DFT results

[r2SCAN+SOC] Nb3Au in Pm-3n, +3% biaxial strain in the (111) plane, other dimensions held: density of states within about 0.2 eV of the Fermi energy = 1.463 states/eV per atom, total energy per atom referenced to zero strain = 38.53 meV atom⁻¹, average in-plane stress (σxx + σyy)/2 (tensile > 0) = 10.81 GPa
[DFT (r2SCAN)] CsIn4Br5 in I4/m: lowest Γ-point phonon frequency excluding acoustic modes (imaginary reported as negative) = -28.46 1/cm, orientationally averaged electronic relative permittivity εr,∞ = 4.527, static refractive index n(0) averaged over directions = 2.128
[rVV10] TiTaP in Pmmn: density of states within about 0.2 eV of the Fermi energy = 0.547 states/eV per atom
[DFT (PBEsol)] tellurium dioxide in Fdd2, #43: c lattice constant = 4.564 Å, density ρ = 5.736 g/cm^3; vs expt.: TeO2 (paratellurite, P41212): density 6.018 g/cm³ (298 K, X-ray diffraction)
[DFT (PBEsol)] NaCl-type strontia, ε_biax = -1.6% in the (001) plane: lowest Γ-point phonon frequency excluding acoustic modes (imaginary reported as negative) = 174.2 1/cm, orientationally averaged electronic relative permittivity εr,∞ = 3.898, static refractive index n(0) averaged over directions = 1.974, refractive index difference ne − no = -0.005; vs expt.: unstrained SrO (Fm-3m): electronic permittivity 3.3 (square of refractive index), refractive index 1.87 (at 589.3 nm, 293 K)
[DFT (PBEsol)] Cu₂LaMg in R-3m, #166: enthalpy of formation = -0.1 eV per atom
[DFT (r2SCAN)] LaIrZn in P-6m2, +2.4% uniaxial strain along [1-100]: atomic volume = 22 Å3/atom
[DFT (r2SCAN)] Al₂GaN₃ in Imm2, #44, ε_biax = -2% in the (001) plane: total energy per atom referenced to zero strain = 8.408 meV atom⁻¹, average in-plane stress (σxx + σyy)/2 (tensile > 0) = -6.308 GPa
[DFT (PBEsol)] CaBi2O6 in P-31m, +1% biaxial strain in the (0001) plane, other dimensions held: total energy per atom referenced to zero strain = 2.573 meV atom⁻¹, average in-plane stress (σxx + σyy)/2 (tensile > 0) = 2.742 GPa
[DFT (r2SCAN)] La2IrNi2 in Immm: total EPC strength λ = 1.387, conduction-electron mean free path at room temperature = 2.027 nm
[DFT (PBEsol)] CuHfN2 in P3m1 (remark: without LO-TO splitting): highest phonon wavenumber at q = 0 (without LO–TO splitting) = 650 1/cm
[N12] PdCoP in P4/nmm, #129 (remark: without LO-TO splitting): highest phonon wavenumber at q = 0 (without LO–TO splitting) = 457 1/cm
[r2SCAN+rVV10] Tl2ZrBr6 in R-3: atomic volume = 32 Å3/atom
[DFT (PBEsol)] LiInS2 in P3m1: enthalpy of formation = -0.9 eV per atom
[DFT (LDA)] CuBiO₂ in P6₃/mmc, #194 (remark: without LO-TO splitting): highest phonon wavenumber at q = 0 (without LO–TO splitting) = 719 1/cm
[MACE-MPA-0 (machine-learned potential)] AuSrBaO₂I in C2/m, #12: G_Hill = 12.03 GPa, modulus of elasticity (Hill average) = 32.88 GPa, Γ-point frequency of the computational cell's topmost phonon branch = 520.4 1/cm, formation energy referenced to the R-3m phases of Ba₂AuO₂I and Sr₂AuO₂I = 6.207 meV atom⁻¹, ν_VRH = 0.366, polycrystalline P-wave velocity = 3.136 km/s
[hybrid DFT (HSE06)] zirconium orthosilicate in I-4m2, #119: calculated Eg^dir = 4.944 eV
[hybrid DFT (HSE06)] Ag5Pd in R32: atomic volume = 17 Å3/atom
[hybrid DFT (HSE06)] KScTe2 in P63/mmc: enthalpy of formation = -1.5 eV per atom
[DFT (PBEsol)] TiAuIn2 in P4/mmm, -3.6% uniaxial strain along [001]: density of states within about 0.2 eV of the Fermi energy = 0.524 states/eV per atom, average electron speed at the Fermi level = 4.309 10⁵ m/s, total energy per atom referenced to zero strain = 7.650 meV atom⁻¹, uniaxial normal stress (compression negative) = -3.372 GPa
[hybrid DFT (HSE06)] Zn₂AgCa in R3m, #160 (remark: without LO-TO splitting): highest phonon wavenumber at q = 0 (without LO–TO splitting) = 184 1/cm
[BEEF-vdW] BeAuAs in P6₃mc, #186: enthalpy of formation = 0.1 eV per atom
[SevenNet-l3i5 (machine-learned potential)] MgCu₂SiSeTe₃ in Cm, #8: K0 = 50 GPa
[PBE0] lithia in P4₂/mnm, #136, ε_biax = -1.2% in the (110) plane: calculated energy band gap = 5.9 eV; vs expt.: unstrained Li2O (Fm-3m): optical gap 6.6 eV (optical absorption)
[GFN1-xTB (tight binding)] B₂NP in Pmn2₁, #31: calculated energy band gap = 2.0 eV
[DFT (PBEsol)] Ga₅Sb₃Se₃ in Pmm2, #25: K0 = 34 GPa
[DFT (r2SCAN)] Cs₂GeCl₅I in I4mm, #107, ε_biax = +0.75% in the (110) plane: atomic volume = 34 Å3/atom
[PET-OMat-S (machine-learned potential)] ordered HfGe₀.₂₅Sn₀.₇₅ in P-43m, #215: enthalpy of formation = 0.7 eV per atom
[DFT (PBEsol)] InAl₂Y₃N₆ in C2/m, #12: enthalpy of formation = -1.1 eV per atom
[DFT (PBEsol)] CuAuHf in P4/nmm, #129, in the HfPdCu lattice: bulk resistivity × MFP, c direction = 50.29 10⁻¹⁶ Ω m²
[DD-r2SCANH] γ-TaNO, ε_biax = -2.4% in the (100) plane: calculated Eg^dir = 3.821 eV; vs expt.: unstrained TaNO (C2/m): smallest direct gap 2.59 eV (powder, optical)
[r2SCAN+D3(BJ)] CuC2NH2Br in P-1: longest H–neighbour distance in the first coordination sphere = 1.083 Å